First-principles data

Within DFT (r2SCAN), AgSi2AsP2 (Imm2) is found to have a magnetic moment per atom of 0.00 Bohr magnetons per atom.
Within DFT (r2SCAN), LiSc3Se4 (R-3m) is found to have a mass per unit volume of 4.64 g/cm3, a decomposition energy ΔE_d (compound minus competing phases) of 21 meV/atom, an atomization energy per atom of 4.79 eV per atom and an electronic DOS g(E_F) of 0.44 per eV per atom.
Within DFT (r2SCAN), a (110)-oriented surface of CaScO2 (Fd-3m) is found to have a workfunction of 2.86 eV.
Within rev-vdW-DF2, (SF3)(BF4) (P2_13) is found to have a mass per unit volume of 2.28 g/cm3 and a decomposition energy ΔE_d (compound minus competing phases) of 14 meV/atom.
ceria (CeO2) (Fm-3m) was studied in DFT (r2SCAN), where its shear elastic modulus equals 78 GPa and its elastic modulus equals 207 GPa. Experiment gives it a shear modulus of 82.7 GPa (cubic fluorite, ceramic, ultrasonic shear sound speed and XRD density) and a Young's modulus of 249 GPa (fluorite, polycrystal, 298 K).
CsRbCdSnTe4 (P-42c) was studied in r2SCAN+rVV10, where its bulk modulus equals 20 GPa.
Within r2SCAN+rVV10, Sn2GeTeSe2 (Pnma) is found to have a mass per unit volume of 5.93 g/cm3 and an atomization energy per atom of 3.46 eV per atom.
Within DFT (r2SCAN), Co4PtGa5 (P4/mmm) is found to have a magnetic moment per atom of 0.00 Bohr magnetons per atom.
Within the Boltzmann equation for a metal (r2SCAN, scaled by Ziman's formula, with PBEsol's spin-orbit correction), Pt3Zn2Ga (Pmmm) (spin-orbit: if heavy) is found to have an electrical resistivity due to phonon scattering at 77 K in the Ziman approximation, using r2SCAN with any correction for spin-orbit interaction of 1.43 micro-ohm cm.
Li4O(O2) (P-6m2) was studied in hybrid DFT (HSE06), where its calculated minimum direct band gap equals 4.83 eV.
Be2GeO4 (R-3) (temperature: 300) was studied in Boltzmann equation in PET-MAD, on a structure that the potential relaxed and DFT didn't, where its MLIP-BTE ⟨κ_lat⟩ at 300 K equals 29.94 W/m·K, its largest principal value of the lattice thermal conductivity tensor at 300 K (machine learning interatomic potential, phonon BTE) equals 38.23 W/m·K, its phonon thermal conductivity κ_ph in the direction where it is lowest, from the Boltzmann equation with an ML potential at 300 K equals 25.80 W/m·K, its highest-to-lowest directional ratio of lattice thermal conductivity κ_l at 300 K obtained by solving the BTE with a machine learning potential (MLP) equals 1.48, its direction-averaged LTC in the isotopically pure limit at 300 K (MLP-based phonon BTE) equals 31.43 W/m·K and its mean ratio of phonon linewidth to phonon frequency at 300 K from the Boltzmann equation with MLIP force constants equals 0.41 %.
Within Boltzmann equation in r2SCAN+U, with Li's mass set to 108, layered LiCoO2 (R-3m) (temperature: 300, mass of: Li, mass: 108.0) is found to have a coherence fraction κ_C/κ_L at 300 K (r2SCAN+U, BTE, one element's mass changed) of 0.00 %, a proportion of heat-carrying phonon scattering caused by 4-phonon interactions at 300 K (Peierls-Boltzmann equation, r2SCAN with a Hubbard U correction, one element assigned a different mass) of 18.0 %, a phonon MFP at 50% κ_L accumulation at 300 K from the r2SCAN+U BTE with the atomic mass of one element modified of 21.2 nm, an a-axis lattice thermal conductivity at 300 K (BTE, r2SCAN+U, atomic mass of one element modified) of 34.09 W/m·K, a lattice thermal conductivity along the b axis at 300 K (BTE, r2SCAN+U) with the atomic mass of one element modified of 34.09 W/m·K and a r²SCAN+U Boltzmann transport lattice thermal conductivity κ_lat along c at 300 K with one element assigned a different mass of 4.65 W/m·K.
AgNbO3 (Pmc2_1) was studied in DFT (r2SCAN), where its atomic volume equals 12.3 Å3/atom. In experiments on AgNbO3 (Pbcm), the volume is 12.15 Å³/atom (292 K, diffraction).
VO(OH) (Pc) was studied in r2SCAN+U, where its mass per unit volume equals 4.19 g/cm3 and its decomposition energy ΔE_d (compound minus competing phases) equals 13 meV/atom. In the lab, VO(OH) (montroseite, Pnma) shows a density of 4 g/cm³.
Within DFT (r2SCAN), Nd3Mg2Sb3O14 (R-3m) is found to have a formation energy per atom of -2.66 eV per atom.
Within an independent-particle absorption spectrum (r2SCAN, shifted to HSE06's gap), LiLaInNbN4 (I-4) is found to have a calculated absorption onset relative to the band gap of 0.54 eV, a birefringence value (Δn) at λ = 589 nm of 0.169 and an index of refraction at 589 nm of 2.71.
Hf8C5 (R-3m) was studied in DFT (r2SCAN), where its shear elastic modulus equals 115 GPa and its elastic modulus equals 284 GPa.
Within r2SCAN+U, FeNbO4 (P21212) is found to have a mass per unit volume of 5.36 g/cm3 and a decomposition energy ΔE_d (compound minus competing phases) of 40 meV/atom.
SrIn2SnO6 (R3) was studied in hybrid DFT (HSE06), where its formation energy per atom equals -1.88 eV per atom.
ScWB3 (Cmcm) was studied in DFT (r2SCAN), where its formation energy per atom equals -0.73 eV per atom.
A (311)-oriented surface of Co2Pt (Cmcm) was studied in DFT (r2SCAN), where its workfunction equals 4.88 eV.
Within Boltzmann equation in r2SCAN, Ca5Si2N6 (C2/m) (temperature: 300) is found to have a mean relative phonon linewidth at 300 K (BTE, r2SCAN) of 3.13 % and a fractional contribution of intermode tunnelling to κ_ph at T = 300 K from the phonon Boltzmann equation in r2SCAN of 29.18 %.
A (010)-oriented surface of GaAl2P3 (Cc) was studied in DFT (r2SCAN), where its surface energy γ equals 0.96 J/m².
MgZn2Sb3 (P2_1/c) (temperature: 600, bands: hse06, carriers: holes, doping: 19) was studied in strained cells' levels (r2SCAN, without spin-orbit coupling), where its deformation potential constant for holes equals 1.7 eV.
ZnGa2GeP4 (I-42m) (temperature: 300) was studied in Boltzmann equation in PET-MAD, on a structure that the potential relaxed and DFT didn't, where its MLIP-BTE ⟨κ_lat⟩ at 300 K equals 49.10 W/m·K, its largest principal value of the lattice thermal conductivity tensor at 300 K (machine learning interatomic potential, phonon BTE) equals 49.71 W/m·K, its phonon thermal conductivity κ_ph in the direction where it is lowest, from the Boltzmann equation with an ML potential at 300 K equals 47.89 W/m·K, its highest-to-lowest directional ratio of lattice thermal conductivity κ_l at 300 K obtained by solving the BTE with a machine learning potential (MLP) equals 1.04, its direction-averaged LTC in the isotopically pure limit at 300 K (MLP-based phonon BTE) equals 53.21 W/m·K and its mean ratio of phonon linewidth to phonon frequency at 300 K from the Boltzmann equation with MLIP force constants equals 0.70 %.
Within DFT (r2SCAN), Ca4TlPb3 (P4/mmm) is found to have an atomic volume of 29.8 Å3/atom.
Within vdW-DF3-opt2, PtTeSe (P3m1) is found to have a magnetic moment per atom of 0.00 Bohr magnetons per atom.
CoPt8 (I4/mmm) (double counting: fixed, bands: r2scan, kelvin: 600) was studied in r2SCAN+DMFT at 600 K with a fixed double counting, paramagnetic, with an assumed rate for phonons (remark: with mostly assumed scattering), where its dc resistivity ρ at T = 600 K (DMFT) equals 20 micro-ohm cm and its DMFT Seebeck coefficient at 600 K equals -1 uV/K.
Within hybrid DFT (HSE06), GaAl2N3 (P63mc) is found to have an atomic volume of 10.7 Å3/atom.
Within r2SCAN, with independent particles, La3Mg2N4 (R-3m) is found to have an imaginary refractive index k of the film at 193 nm of 1.36 and a refractive index n of the film at 193 nm of 2.11.
Within r2SCAN, from the elastic constants, LiMgAlF6 (P312) is found to have a longitudinal elastic wave velocity of the polycrystalline aggregate of 7.33 km s⁻¹, a shear-wave speed in the polycrystal of 4.29 km s⁻¹ and an elastic Debye temperature of 661 K.
Within G0W0@r2SCAN, Hf3ZrN4 (Pm-3m) is found to have a G0W0 electron lifetime at 2 eV of 7.4 fs, a G0W0 electron inelastic scattering length at 2 eV of 6.8 nm, a G0W0 electron inelastic scattering length at 5 eV of 1.2 nm, a G0W0 hole lifetime at 2 eV of 6.8 fs and a hole IMFP at 2 eV (G0W0) of 6.9 nm.